r2SCAN predicts that TiNbGe (P4/nmm) has a V/N of 16 Å³/atom.
PBEsol gives orthorhombic CaPb$_2$Te$_3$ (#71) a V/N of 33 Å³/atom.
r2SCAN predicts that rhombohedral Sc$_6$TeO$_{12}$ (#148) has a V/N of 11 Å³/atom.
SevenNet-0 (machine-learned potential) gives tetragonal Ti$_5$Pd$_3$ (#123) (remark: doubtful: it relaxed to a cell whose proportions differ from the given one's by over 8%) a V/N of 16 Å³/atom.
Experimentally, GaAs (F-43m) has a volume of 22.59 Å³/atom (diffraction). HSE06 predicts that tetragonal gallium monoarsenide (#136) has a V/N of 24 Å³/atom.
MACE-MPA-0 (machine-learned potential) predicts that Ti3CuAg2Al9 (R3) has a V/N of 18 Å³/atom.
When VPt3 (I4/mmm) is measured, the volume is 14.36 Å³/atom (diffraction). PBEsol gives D022 VPt$_3$ a V/N of 14 Å³/atom.
r²SCAN+SOC predicts that orthorhombic YbAgIn$_2$ (#63) has a V/N of 23 Å³/atom.
MACE-MPA-0 (machine-learned potential) gives cubic ZrRuFeSn (#216) a V/N of 16 Å³/atom.
r2SCAN gives orthorhombic Ba$_2$Y$_2$SbAs (#63) a V/N of 34 Å³/atom.
PBEsol gives tetragonal Y$_3$Ag$_2$Al (#123) a V/N of 23 Å³/atom.
rev-vdW-DF2 gives monoclinic Bi$_3$SbSeTe$_5$ (#6) a V/N of 33 Å³/atom.
PBEsol predicts that hexagonal BaZn (#194) has a V/N of 37 Å³/atom.
Measurements on Ti3Ga (P63/mmc) find a volume of 16.54 Å³/atom (diffraction). PBEsol gives orthorhombic Ti$_3$Ga (#59) a V/N of 16 Å³/atom.
HSE06 gives orthorhombic In$_4$AlP$_3$Sb$_2$ (#44) a V/N of 28 Å³/atom.
PBEsol predicts that cubic Mg$_8$SiSn$_3$ (#221) has a V/N of 24 Å³/atom.